According to DD-r2SCANH, Al3B2P4O16(PO4) in I-4 has a computed energy gap of 11.0 eV.
According to r2SCAN+rVV10, BaSb2N4 in Pnma has a total magnetic moment per atom of 0.0 μB per atom.
At the r²SCAN level, Ti6ZnSn in P-6m2 shows a ρ_calc of 5.70 g/cm^3, an E_compound − E_competing phases of 30 meV/atom, a crystal binding energy relative to isolated atoms of 4.31 eV per atom and a DOS at EF of 0.44 per eV per atom.
At the a learned potential, which relaxed it where DFT didn't level, Rb4CrAsP2 in I4/m shows an equilibrium volume predicted by a machine-learned interatomic potential of 29.44 Å3/atom, a MLIP formation energy of the MLIP-relaxed structure of -0.349 eV per atom and an energy above the convex hull after relaxation with a machine-learned potential alone of 77 meV/atom.
According to r2SCAN+U, SrCrCl4 in I4/mcm has a computed min. direct gap of 2.52 eV.
According to r2SCAN+U+rVV10, Cs2Cr2Br5Cl in Cmmm has a total magnetic moment per atom of 0.8 μB per atom.
According to r²SCAN, La2ZnSb4 in I-4m2 has a total magnetic moment per atom of 0.0 μB per atom.
At the GGA-PBE level, Mn2Pd5Ge in P4/mmm shows a ρ_calc of 9.88 g/cm^3, an E_compound − E_competing phases of 56 meV/atom, a crystal binding energy relative to isolated atoms of 4.08 eV per atom and a DOS at EF of 0.33 per eV per atom.
According to r2SCAN+rVV10, lead metagermanate in R-3 has an elastic shear modulus of 32 GPa and an elastic modulus (E) of 79 GPa.
At the HSE level, Mg2PN3 in Cmc21 shows an enthalpy of formation of -1.0 eV per atom.
When TlInS2 (P63/mmc) is measured, the volume is 23.63 Å³/atom (diffraction). At the HSEsol level, thallium indium disulfide in I-4m2 shows an atomic volume of 25 Å3/atom.
According to r²SCAN, Ba2PdTeO6 in Fm-3m has an atomic volume of 14 Å3/atom.